Simulation summary

We ran HSE06@PBE on ordered Ge<sub>0.25</sub>Sn<sub>0.75</sub>O (P4mm, No. 99) and found that its calculated minimum direct band gap is 2.339 eV.
When Al<sub>2</sub>O<sub>6</sub>SrZr (I-42m, No. 121) is calculated with LDA, the calculated minimum direct band gap is 2.792 eV.
When ordered In<sub>0.5</sub>Al<sub>1.5</sub>O<sub>3</sub> (Cm, No. 8) ((001)-plane biaxial strain: +0.8%) is calculated with r2SCAN, the calculated minimum direct band gap is 3.988 eV.
When C<sub>7</sub>Sn (P-43m, No. 215) (same cell size and shape as GeC<sub>7</sub>) is calculated with HSE06@PBE, the calculated minimum direct band gap is 2.310 eV.
Measurements on unstrained ClRb (Fm-3m) find a band gap of 8.3 eV. When rock-salt ClRb (Fm-3m, No. 225) ((001)-plane biaxial strain: -3%) is calculated with r2SCAN, the calculated minimum direct band gap is 5.804 eV.
When ordered GeS<sub>0.25</sub>Se<sub>0.75</sub> (Pm, No. 6) (uniaxially strained by -1.5% along [010]) is calculated with HSE06@PBE (remark: doubtful: the step to a band edge, which was taken from another method's bands, may not hold here), the calculated minimum direct band gap is 1.445 eV.
In experiments on Ca2N2Zn (I4/mmm), the smallest direct gap is 1.9 eV (crystalline Ca2N2Zn, powder). We ran HSE06@PBE on Ca<sub>2</sub>N<sub>2</sub>Zn (I4/mmm, No. 139) and found that its calculated minimum direct band gap is 2.026 eV.
When Cd<sub>3</sub>PbSe<sub>2</sub>Te<sub>2</sub> (Pm, No. 6) is calculated with WC, the calculated minimum direct band gap is 0.923 eV.
When Hf<sub>2</sub>KLaO<sub>6</sub> (Amm2, No. 38) is calculated with HSE06, the calculated minimum direct band gap is 5.383 eV.
When LuO<sub>7</sub>Si<sub>2</sub>Y (C2, No. 5) (uniaxially strained by -1.6% along [001]) is calculated with PBEsol, the calculated minimum direct band gap is 4.649 eV.
We ran HSE06 on CaCdGeP<sub>2</sub> (P6<sub>3</sub>mc, No. 186) and found that its calculated minimum direct band gap is 0.589 eV.
When ordered In<sub>0.75</sub>Ga<sub>0.25</sub>P<sub>0.75</sub>As<sub>0.25</sub> (Pmm2, No. 25) is calculated with PBEsol, the calculated minimum direct band gap is 0.371 eV.
We ran HSE06 on GeO<sub>3</sub>Zn ilmenite and found that its calculated minimum direct band gap is 4.491 eV.
When ordered ScGa<sub>0.5</sub>Al<sub>0.5</sub>O<sub>3</sub> (Cm, No. 8) ((100)-plane biaxial strain: +2.4%) is calculated with PBEsol, the calculated minimum direct band gap is 3.666 eV.
We ran PBE+D3 on CuBiO2 (P3m1) and found that its calculated minimum direct band gap is 0.884 eV.
When ordered In<sub>0.75</sub>Al<sub>0.25</sub>P<sub>0.5</sub>As<sub>0.5</sub> (Cm, No. 8) ((100)-plane biaxial strain: +4.5%) is calculated with HSE06@PBE (remark: doubtful: the step to a band edge, which was taken from another method's bands, may not hold here), the calculated minimum direct band gap is 0.596 eV.
When GeLi<sub>2</sub>S<sub>3</sub> (Cmc2<sub>1</sub>, No. 36) is calculated with PBE0@PBE, the calculated minimum direct band gap is 4.548 eV.
When NaLiTaNbO6 (R3) (+1% uniaxial strain along [1-100]) is calculated with PBE0@PBE, the calculated minimum direct band gap is 5.738 eV.
We ran HSE06 on SnGeC14 (P-4m2) (-1% biaxial strain in the (001) plane) and found that its calculated minimum direct band gap is 2.772 eV.
When ordered GeS<sub>0.5</sub>Se<sub>0.25</sub>Te<sub>0.25</sub> (Pm, No. 6) ((001)-plane biaxial strain: -1%) is calculated with GW (G0W0@PBE), the calculated minimum direct band gap is 1.006 eV.
When ordered Sn<sub>0.5</sub>Ge<sub>0.5</sub>O (P4/nmm, No. 129) is calculated with PBE, the calculated minimum direct band gap is 1.970 eV.
We ran HSE06@PBE on Ga3PAs2 (P3m1) (at 6 GPa) and found that its calculated minimum direct band gap is 1.451 eV.
Measurements on unstrained BeO (bromellite, P63mc) find a band gap of 10.2 eV. When wurtzite BeO (uniaxially strained by -3% along [0001]) is calculated with GW (G0W0@PBE), the calculated minimum direct band gap is 10.39 eV.
When Al<sub>3</sub>AsPSb (P3m1, No. 156) (6 GPa) is calculated with PBE+D2, the calculated minimum direct band gap is 0.770 eV.